Q: What does PBEsol give for In₄Ga₂P₃As₃ (space group Cm, #8) (uniaxial strain ∥ [001]: -1.5%)?
A: The longest distance from P to its first shell of neighbours is 2.548 Å and the mean transverse strain is 0.396 %.

Task: estimate the PBEsol result for palladosilicide (Pd₂Si) (uniaxial strain ∥ [11̄00]: +2.4%).
Answer: volume 14 Å³ per atom
In experiments on unstrained Pd2Si (P-62m), the volume is 13.94 Å³/atom (diffraction).